Cd₃Mg₂Se₅ (I4̄m2) by r²SCAN with independent particles and G0W0's gap, where absorption reaches 1 per μm => photon energy at which absorption reaches 1 per μm 2.71 eV
Hf₃NdS₆ (I4₁/amd) by DFT-r2SCAN => shear modulus 45 GPa, Young's modulus 112 GPa
AlBe₃CuO₅ (R3m) by r²SCAN+U => volume 8.0 Å³/atom
V₄S₇ (P3̄), (0001) face by DFT-r2SCAN => work function 5.10 eV
Ga₂Ag₂TeS₃ (C2) by DFT-HSE06 => theoretical band gap 1.91 eV
Mo₃BaTe₃ (P6₃/m) by r²SCAN+rVV10, from the Fermi surface => mean plasma frequency 2.42 eV
Mg2Ti6Zn (I4/mmm) by r²SCAN+rVV10 => density 4.17 g/cm³, energy above competing phases 31 meV/atom, cohesive energy 3.89 eV/atom, states at Fermi level 0.64 per eV per atom
OsW₂N (P6̄m2) by Meep, on r²SCAN => wire-grid extinction ratio at 365 nm 51.8 dB, wire-grid transmittance at 365 nm 54 %
V₄CaO₁₁ (C2/m) by DFT-r2SCAN => formation energy -2.65 eV/atom
Li3TaO4 (P2/c) by DFT-HSE06 => theoretical band gap 6.13 eV [lab value: Li3TaO4 (alloy, Fm-3m): band gap = 4.65 eV]
germanium selenide (Cmc2₁) by HSE06 with spin-orbit coupling => theoretical band gap 1.33 eV [lab value: GeSe (Pnma): band gap = 1.0 eV (single crystal, optical absorption)]
tin arsenide (P6₃/mmc), temperature: 300 by r²SCAN+rVV10 => share of the heat-carrying phonons' scattering that is by four-phonon collisions at 300 K by the Boltzmann equation in r2SCAN 14.2 %, free path beyond which half of the heat is carried at 300 K by the Boltzmann equation in r2SCAN 154.6 nm, rise in the lattice thermal conductivity in r2SCAN with dispersion forces at 300 K with one isotope of each element 6.2 %
AlRhFeTi (F4̄3m) by DFT-r2SCAN => bulk modulus 212 GPa
ScAl5N5 (P3m1) by r²SCAN, for the best-conducting or the mean polarisation (remark: above a zero of ε1 at 2.03 eV that is too damped to count) => energy of the lowest plasmon for the best-conducting or the mean polarisation 20.86 eV
TiPbRa₂O₆ (Amm2) by DFT-r2SCAN => density-of-states mass of the electrons 0.52 mₑ, density-of-states mass of the holes 5.89 mₑ, electrons' least distance to the next band, among the states near their edge 2.90 eV, electron mass in the lightest direction 0.51 mₑ, electron mass in the heaviest direction 0.53 mₑ, distance from the electrons' edge to the other spin's 0.00 eV
NbTa₂B₂ (Cmmm), (2 1 0) face by DFT-r2SCAN => work function 4.19 eV